Calculated properties

Co2Ni3Al3 (Amm2), P = 5 GPa | PBEsol+DMFT | highest long-lived on-site d-electron moment in the paramagnetic (PM) phase 0.676 μB | max. instantaneous d moment 1.490 μB | m*/m_band 1.891
V4MoGe3 (I4/mcm) | PBEsol | single-crystal elastic constant C33 345.7 GPa | single-crystal elastic constant C44 96.26 GPa | ν_H 0.255 | aggregate compressional wave velocity V_P 6.737 km/s | transverse elastic wave velocity in the polycrystal 3.864 km/s | Debye temperature Θ_D from the average sound velocity 533.0 K
BaCr2O5 (Pmmn), +4.5% axial strain along [001] at fixed cross-section | MACE-MPA-0 (machine-learned potential) (remark: doubtful: this method may have relaxed the cell to another structure than the given one) | E_strain 7.016 meV/atom | uniaxial stress (tension positive) 3.065 GPa
Sc3Ag3Te2Se4 (C2/m), under +2.25% shear between [001] and [010] | r²SCAN | E_strain 0.445 meV/atom | σ_shear 0.272 GPa
Ba5Sr3Ca2Zn2 (I4mm), I4mm atomic arrangement with 29% mixed pairs | r2SCAN+SOC (remark: doubtful: it includes the strain energy of another functional's geometry) | E_form -0.04 eV atom⁻¹
delafossite PdCoO2 (R-3m) | r²SCAN | unit cell dimension a 2.825 Å | unit-cell parameter c 17.75 Å | calculated density 8.009 g/cm³ | mean nearest-neighbour distance 1.919 Å | minimum first-shell coordination distance d_min of Pd 2.000 Å | maximum first-shell Pd–neighbour separation r_max 2.000 Å [experiment: a = 2.83, c = 17.73 Å (3R delafossite, 300 K)]
Li3LuAs2 (P-3m1) | MGGAC | m_e* 0.35 m_e
Ruddlesden-Popper Ba2ZrO4, uniaxial [001] strain of +3% | r²SCAN | V/N 17.2 Å3/atom [experiment: unstrained Ba2ZrO4 (I4/mmm): volume 17.16 Å³/atom (diffraction)]
ErNiAs (F-43m) | PET-OMat-S (machine-learned potential) | lowest zone-center optical phonon frequency (negative if imaginary) 172.7 cm-1
Au6CdSb (Pmm2) | r²SCAN | V/N 18.7 Å3/atom
EuPd3B (Pm-3m) | HISS | electronic density of states near the Fermi level (within about 0.2 eV) 0.533 states/eV per atom | spin polarization near E_F 9.90 % | single-crystal elastic constant C11 137.4 GPa | single-crystal elastic constant C12 114.1 GPa | single-crystal elastic constant C44 -14.21 GPa | largest local spin magnetic moment μ_spin 6.974 μB
TiCr2NbO8 (C222) | SevenNet-l3i5 (machine-learned potential) (remark: without LO-TO splitting) | highest phonon wavenumber at q = 0 (without LO–TO splitting) 768 cm-1
orthorhombic AgCNS (Pnnm) | MACE-MPA-0 (machine-learned potential) | E_form 0.16 eV atom⁻¹ [experiment: AgCNS (C2/c): formation enthalpy 21 kcal/mol, or 0.228 eV/atom]
HgCd2S2Te (P3m1) | AM05 | computed energy band gap 0.00 eV
InGaAl3Sb5 (R3m), +1.5% biaxial strain in the (0001) plane | HSE06 | V/N 31.1 Å3/atom
Mg2Pb2SSe3 (P3m1) | HSE06 | calculated density 4.870 g/cm³ | mean nearest-neighbour distance 2.666 Å | unit cell dimension a 4.305 Å | unit-cell parameter c 15.55 Å | mean bond length between the Pb site and its 4 nearest neighbours 2.913 Å
SrAg3Ga2 (P6/mmm) | PET-OMat-S (machine-learned potential) (remark: without LO-TO splitting) | highest phonon wavenumber at q = 0 (without LO–TO splitting) 173 cm-1
GeI3 (R-3) | GW (G0W0@r2SCAN) | computed E_g^dir 4.072 eV
SrGaBO4 (Pnma) | MACE-MPA-0 (machine-learned potential) | E_form -2.60 eV atom⁻¹
C4H10N2O4 (P212121), P = 2 GPa | HSE06+D3(BJ) | computed energy band gap 6.64 eV [experiment: C4H10N2O4 (P212121) at ambient pressure: optical gap 5.1 eV (single crystal, UV-vis absorbance and diffuse reflectance edge)]
C4H6Se4 (P21/c) | HSE06+D3(BJ) (remark: doubtful: the cell's symmetry or starting geometry may have kept it from a lower structure) | electronic density of states near the Fermi level (within about 0.4 eV) 0.079 states/eV per atom
Tl3ClBr2 (P-3m1) | SevenNet-l3i5 (machine-learned potential) | V/N 37.2 Å3/atom
Pt2ZrS3Te3 (P3m1) | HSE06 | electronic density of states near the Fermi level (within about 0.2 eV) 0.159 states/eV per atom
RuPd3 (Pm-3m) | WC | ν_H 0.321 | aggregate compressional wave velocity V_P 5.498 km/s | transverse elastic wave velocity in the polycrystal 2.825 km/s | Debye temperature Θ_D from the average sound velocity 388.1 K
Au6SnBi (Pmm2) | PET-MAD-S 1.6 (machine-learned potential) (remark: doubtful: it relaxed to a cell whose proportions differ from the given one's by over 8%) | V/N 20.7 Å3/atom
Au2LiSb (P4/mmm) | WC | electronic density of states near the Fermi level (within about 0.2 eV) 0.377 states/eV per atom | average electron speed at the Fermi level 7.212 10⁵ m/s
MgCoIrSn (F-43m) | PBEsol | magnetic moment per atom 0.08 μ_B/atom
MgTaRuCu (F-43m) | HSE06 | E_form -0.12 eV atom⁻¹
Ba3CdO4 (Amm2) | HSE06 | computed energy band gap 1.56 eV
HfAl2Ga6 (P6/mmm) | r²SCAN | E_form 0.01 eV atom⁻¹
WCo2Pt (I-4m2), ferromagnetic (100) planes stacked antiferromagnetically | r²SCAN (remark: doubtful: it includes the strain energy of another functional's geometry) | energy difference ΔE relative to the calculation started from ferromagnetic (FM) order 112.3 meV per Co atom
Ti3V3MoCo (R-3) | SG4 | electronic density of states near the Fermi level (within about 0.4 eV) 1.214 states/eV per atom